Q: What does r2SCAN meta-GGA give for copper selenate (C2221)?
A: The volume is 14.0 Å^3/atom.

Q: What does r2SCAN+rVV10 give for Fr5AgSb2 (R-3m)?
A: The volume is 47.0 Å^3/atom.

Task: estimate the r2SCAN+rVV10 result for Cs2SiSeS2 (C2/m).
Answer: volume 33.6 Å^3/atom

Q: What does r2SCAN+rVV10 give for C4H12ORe (C2/c)?
A: The volume is 8.6 Å^3/atom.
Experiment gives it a volume of 9.17 Å³/atom (150 K, diffraction).

Q: What does r2SCAN+U+rVV10 give for CuMnI4 (I-4)?
A: The volume is 35.1 Å^3/atom.

Q: What does r2SCAN meta-GGA give for Na2AgPtO4 (P2/m)?
A: The volume is 12.2 Å^3/atom.

Task: estimate the r2SCAN meta-GGA result for CrPtZn2 (Fm-3m).
Answer: volume 14.1 Å^3/atom

Task: estimate the r2SCAN+rVV10 result for Cs3TlPu2Cl9 (C2/m).
Answer: volume 36.0 Å^3/atom

Task: estimate the r2SCAN meta-GGA result for Cs2Ga3 (I4/mmm).
Answer: volume 32.1 Å^3/atom

Q: What does r2SCAN meta-GGA give for Hf2ZrNiIr2Al3 (Amm2)?
A: The volume is 16.6 Å^3/atom.

Q: What does r2SCAN+rVV10 give for Rb6Au2H3Br (C2/m)?
A: The volume is 31.5 Å^3/atom.

Q: What does r2SCAN meta-GGA give for Ca2Cu2ThS5 (C2/m)?
A: The volume is 21.3 Å^3/atom.

Q: What does r2SCAN+rVV10 give for BaNiSb2 (Fmm2)?
A: The volume is 28.1 Å^3/atom.

Q: What does r2SCAN meta-GGA give for LaRe4GeSi (Amm2)?
A: The volume is 17.8 Å^3/atom.

Q: What does r2SCAN meta-GGA give for Au2PdSn (P4/mmm)?
A: The volume is 17.8 Å^3/atom.

Q: What does r2SCAN meta-GGA give for Sr2Pd2Ag3 (C2/m)?
A: The volume is 22.6 Å^3/atom.

Q: What does r2SCAN meta-GGA give for Ba2MgZn3 (Cmcm)?
A: The volume is 29.3 Å^3/atom.

Task: estimate the r2SCAN+rVV10 result for TlIBr4 (C2/c).
Answer: volume 39.6 Å^3/atom

Task: estimate the r2SCAN meta-GGA result for Ra2ZnMoO6 (Fm-3m).
Answer: volume 13.9 Å^3/atom

Q: What does r2SCAN meta-GGA give for RaRhF6 (R-3m)?
A: The volume is 15.3 Å^3/atom.

Task: estimate the r2SCAN+rVV10 result for NiS6Br2 (P-1).
Answer: volume 22.6 Å^3/atom

Q: What does r2SCAN meta-GGA give for RbBaCu2F8 (I-4)?
A: The volume is 15.2 Å^3/atom.

Q: What does r2SCAN+rVV10 give for Cs2KCu2Br6 (C2/m)?
A: The volume is 35.7 Å^3/atom.

Q: What does r2SCAN meta-GGA give for Sr2In17 (R-3m)?
A: The volume is 27.7 Å^3/atom.

Task: estimate the r2SCAN+U+rVV10 result for Cr3(PO4)4 (Cccm).
Answer: volume 13.5 Å^3/atom

Q: What does r2SCAN meta-GGA give for HfPtGe (Pnma)?
A: The volume is 16.8 Å^3/atom.

Q: What does r2SCAN+rVV10 give for Y4PTe3 (Cmmm)?
A: The volume is 27.5 Å^3/atom.

Q: What does r2SCAN+U give for CaCrF6 (Fm-3m)?
A: The volume is 16.9 Å^3/atom.
In experiments on CaCrF6 (R-3), the volume is 14.54 Å³/atom (diffraction).

Task: estimate the r2SCAN+rVV10 result for Tl5NpS4 (C2/m).
Answer: volume 28.8 Å^3/atom

Q: What does r2SCAN+rVV10 give for CaAcPS (R3m)?
A: The volume is 27.4 Å^3/atom.

Task: estimate the r2SCAN meta-GGA result for YbNiGe2 (Immm).
Answer: volume 17.4 Å^3/atom
In experiments on it, the volume is 16.98 Å³/atom (293 K, diffraction).

Task: estimate the r2SCAN meta-GGA result for IrGaB (Cmcm).
Answer: volume 12.6 Å^3/atom